DFT results

Crystal  Space group  Case  Method  Remark  Result  expt.
Ge2STe  Pm  -0.8% biaxial strain in the (100) plane  GGA-PBE  -  distance from Te to its farthest first-shell neighbor 3.121 angstrom; out-of-plane strain ε_⊥ for the (100) orientation 0.479 %  -
GaSbSe2Te  -  freestanding sheet, +4.5% biaxial strain in its plane  GGA-PBE  without LO-TO splitting  top zone-centre optical mode 187 cm^-1  -
rhombohedral BiAlO3  R3c  -  PET-OMAD-S (machine-learned potential)  -  average volume per atom 11.0 A^3/atom  -
3R-WS2  R3m  +3.6% shear strain between [1-100] and [0001]  PBE0  -  calculated bandgap 2.13 eV  unstrained WS2 (3R, R3m): optical gap 2.07 eV
cubic PbTiO3  Pm-3m  started as Pm-3m  SevenNet-0 (machine-learned potential)  -  average volume per atom 12.5 A^3/atom  PbTiO3 (P4mm): volume 12.67 Å³/atom (158 K, diffraction)
Mg3HgSTe3  Pmm2  -0.5% uniaxial strain along [100]  GGA-PBE  -  hole effective mass (harmonic mean over directions) 0.328 m0  -
KCu3O2  R-3m  on the lattice of AgCu3O2  GGA-PBEsol  -  orientationally averaged electronic relative permittivity ε_r,∞ 5.699; isotropically averaged refractive index n(λ → ∞) 2.387; birefringence Δn (n_e − n_o) -0.078  -
Sn2CGe  R3m  -1% biaxial strain in the (10-10) plane  SevenNet-0 (machine-learned potential)  -  energy relative to the unstrained structure 1.169 meV atom⁻¹; mean in-plane stress σ_∥ (positive = tensile) -0.876 GPa  -